Simulation summary

Task: estimate the PET-MAD-S 1.6 (machine-learned potential) result for B3N2P (I-4m2).
Answer: elastic constant C44 303.4 GPa, Poisson's ratio ν_H in the Hill approximation 0.174, Vickers hardness (empirical model) 31.72 GPa, longitudinal acoustic velocity (polycrystalline average) 12.63 km/s, aggregate shear-wave velocity V_S 7.937 km/s and elastic Debye temperature θ_D 1324 K

Q: What does r2SCAN+rVV10 give for trigonal HfSn₃Se₈ (P3̄m1) (remark: doubtful: it includes the strain energy of another functional's geometry)?
A: The formation energy per atom is -0.67 eV per atom.

Q: What does MACE-MPA-0 (machine-learned potential) give for orthorhombic TaW₃ (Cmcm)?
A: The bulk modulus K is 340 GPa.

Task: estimate the r2SCAN+D4 result for orthorhombic RbO₂Cl (Cmcm).
Answer: softest optical mode frequency at q = 0 (negative if unstable) 27.09 cm-1, ε_∞ (isotropic average) 2.486 and static refractive index n(0) averaged over directions 1.577

Task: estimate the PBEsol+DMFT result for tetragonal MgCoB (P4/nmm).
Answer: maximum dynamically screened moment of a d shell in the paramagnetic state 0.057 Bohr magnetons, largest equal-time local magnetic moment of any d shell 1.362 Bohr magnetons and m*/m_band 1.150

Task: estimate the PET-MAD-S 1.6 (machine-learned potential) result for cubic NbRu₂Cu (Fm3̄m) (remark: without LO-TO splitting).
Answer: highest optical phonon frequency at Γ 201 cm-1

Task: estimate the HSE06 result for MnCo2Ge (Fm-3m) (-1.5% biaxial strain in the (001) plane).
Answer: calculated E_g 0.00 eV
In experiments on unstrained MnCo2Ge (L21 Heusler, Fm-3m), the band gap is 0 eV (metallic, no gap).

Q: What does r2SCAN give for zinc-blende gallium antimonide (F4̄3m) (sheared by +2.4% between the [001] and [110] axes) (remark: without LO-TO splitting)?
A: The highest optical phonon frequency at Γ is 226 cm-1.
When GaSb (F-43m) is measured, the highest zone-centre phonon is 226 cm⁻¹ (by Raman scattering, on a bulk sample).

Q: What does PBEsol give for monoclinic Co₈SnGe (C2/m)?
A: The electronic DOS in a window of about ±0.2 eV centered on the Fermi energy is 0.976 states/eV per atom, the electron spin polarization in an energy window around E_F is -30.53 %, the Hill-averaged shear modulus G_H is 67.02 GPa, the polycrystalline Young's modulus (Hill) is 176.8 GPa, the largest atomic spin magnetic moment is 1.321 Bohr magnetons and the Poisson's ratio ν_H in the Hill approximation is 0.319.

Q: What does PBE0 give for rhombohedral HfS₂ (hafnium disulfide) (R3̄m) (under uniaxial strain of -0.5% in the [0001] direction)?
A: The calculated E_g^dir is 3.728 eV.

Task: estimate the rVV10 result for orthorhombic LuScS₂BrCl (Pmm2).
Answer: electron effective mass m* 1.59 m_0

Task: estimate the r2SCAN result for tetragonal Fr₂CuBr₅ (P4/mmm).
Answer: density ρ 4.877 g/cm3, average distance from each atom to its closest neighbor 2.799 Å, unit-cell parameter a 7.437 Å, cell length c 5.596 Å and mean distance between the Br site and its first-shell neighbors 2.554 Å

Q: What does LDA give for cubic TiSe₂ (titanium diselenide) (Fd3̄m) (lattice fixed to that of TiS₂)?
A: The calculated E_g is 0.00 eV.
Experimentally, unstrained TiSe2 (1T, normal state (1x1x1), P-3m1) has a band gap of 0.08 eV (300 K, ARPES).

Task: estimate the PBEsol result for TiGaB (P-6m2) (+1% biaxial strain in the (0001) plane, other dimensions held).
Answer: average distance from each atom to its closest neighbor 2.250 Å, shortest bond length from Ti to its first coordination sphere 2.645 Å and first-shell Ti bond distance (max.) 2.645 Å

Task: estimate the PBEsol result for tetragonal HfTiN₂ (I4₁/amd) (lattice fixed to that of HfZrN₂).
Answer: electronic DOS in a window of about ±0.2 eV centered on the Fermi energy 0.430 states/eV per atom

Q: What does r2SCAN+SOC give for tetragonal Ba₂ScO₃F (P4/nmm) (under uniaxial strain of -1.6% in the [001] direction)?
A: The strain energy is 1.438 meV/atom and the uniaxial stress (+ tensile, − compressive) is -1.764 GPa.

Q: What does r2SCAN give for rhombohedral LiY₄Zn₂Al (R3̄m)?
A: The ρ_ph(300 K) in the ab plane is 78.76 μΩ·cm, the c-axis electron-phonon resistivity at 300 K is 98.48 μΩ·cm, the total EPC strength λ is 0.475 and the electronic MFP λ_e (T = 300 K) is 2.562 nm.

Q: What does PBEsol give for trigonal Ti₂TaAlC₂ (P3m1)?
A: The formation energy per atom is -0.81 eV per atom.

Task: estimate the HSE06 result for B1 barium oxide (+2.4% [001] uniaxial strain, lateral dimensions fixed).
Answer: average distance from each atom to its closest neighbor 2.766 Å, shortest bond length from O to its first coordination sphere 2.766 Å and first-shell O bond distance (max.) 2.832 Å

Q: What does MACE-MPA-0 (machine-learned potential) give for tetragonal Ag₂InBSe₄ (I4̄)?
A: The softest optical mode frequency at q = 0 (negative if unstable) is 31.15 cm-1.

Q: What does MACE-MPA-0 (machine-learned potential) give for trigonal HgZn₃SSe₃ (P3m1)?
A: The average volume per atom is 24.4 Å³ per atom.

Task: estimate the PET-MAD-S 1.6 (machine-learned potential) result for monoclinic AuSn₂Bi₃ (Cc).
Answer: bulk modulus K 37 GPa

Task: estimate the PBEsol+DMFT result for trigonal TiSeTe (P3m1) (lattice fixed to that of MnSeTe).
Answer: maximum dynamically screened moment of a d shell in the paramagnetic state 0.112 Bohr magnetons, largest equal-time local magnetic moment of any d shell 1.506 Bohr magnetons and m*/m_band 1.143

Task: estimate the r2SCAN result for Sr2LaNbO6 (Fm-3m) (remark: without LO-TO splitting).
Answer: highest optical phonon frequency at Γ 844 cm-1